First-principles data

PBE gives vanadium on the tin site (site 1 of 2) in Sn₂Si₆C₇Ge [P3m1, trigonal] (16.7% V) an a of 3.265 Å, a c-axis length of 22.24 Å, an average nearest-neighbor distance at the 4-coordinate dopant site of 1.995 Å and a change in average atomic volume of -1.391 %.

r²SCAN predicts that Nb substituting for Zr in cubic CaZrO3 [Pm-3m] (25% Nb) has an a of 4.086 Å, an average nearest-neighbor distance at the 6-coordinate dopant site of 2.001 Å and a change in average atomic volume of -2.059 %.

PBEsol gives Li2TaNbO6 [Amm2] an a of 5.628 Å, a b of 6.562 Å, a c-axis length of 7.539 Å, a ρ_calc of 4.577 g/cm^3, a mean nearest-neighbour (NN) spacing of 1.897 Å and a min. internuclear distance of 1.776 Å.

PBEsol gives In₂YScN₄ [P3m1, trigonal] an a of 3.594 Å, a c-axis length of 11.18 Å, a ρ_calc of 5.570 g/cm^3, a mean nearest-neighbour (NN) spacing of 2.143 Å and an average distance from Sc to its 4 nearest neighbors of 2.132 Å.

PBEsol predicts that La2CuO4 [Fmmm] has an a of 5.600 Å, a b of 5.605 Å, a c-axis length of 12.49 Å, a ρ_calc of 6.868 g/cm^3, a mean nearest-neighbour (NN) spacing of 2.194 Å and an average distance from Cu to its 4 nearest neighbors of 1.981 Å. As measured, it has a = 5.365, b = 5.409, c = 13.17 Å (diffraction, on the paper's own axes). As measured, La2CuO4 (Cmce) has a density of 7.03 g/cm³ (single crystal, annealed in N2).

PBE gives h-MgO [P63/mmc] an a of 3.517 Å, a c-axis length of 4.230 Å, a ρ_calc of 2.954 g/cm^3, a mean nearest-neighbour (NN) spacing of 2.031 Å and a min. internuclear distance of 2.031 Å. Experiment gives MgO (periclase, Fm-3m) a density of 3.56 g/cm³ (listed as specific gravity).

PBEsol predicts that MoSnSi [P3₂12, trigonal] has an a of 4.905 Å and a c-axis length of 7.003 Å.

LDA predicts that Pb substituting for Al (next to 2 As and 2 P) in Al4P3As [Amm2] (12.5% Pb) has an a of 3.930 Å, a b of 7.865 Å, a c-axis length of 11.15 Å, an average nearest-neighbor distance at the 4-coordinate dopant site of 2.626 Å and a change in average atomic volume of 3.977 %.

PBEsol predicts that W₂Mo [Fmmm, orthorhombic] has an a of 3.148 Å, a b of 4.451 Å, a c-axis length of 13.37 Å, a ρ_calc of 16.44 g/cm^3, a mean nearest-neighbour (NN) spacing of 2.725 Å and a min. internuclear distance of 2.725 Å.

PBE+D3(BJ) predicts that phosphorus on the selenium site in 1T-titanium(IV) selenide [P3̄m1, trigonal] (25% P) has an a of 3.383 Å, a c-axis length of 5.725 Å, an average nearest-neighbor distance at the 3-coordinate dopant site of 2.477 Å and a change in average atomic volume of -7.732 %.

PBEsol gives lead on the magnesium site in MgSc₂Ga₂ [P4/mbm, tetragonal] (1 in 6) an a of 7.205 Å, a c-axis length of 3.747 Å, an average nearest-neighbor distance at the 4-coordinate dopant site of 2.967 Å and a change in average atomic volume of 0.276 %.

r²SCAN predicts that MgAl₂ [I4/mmm, tetragonal] has an a of 2.946 Å and a c-axis length of 12.32 Å.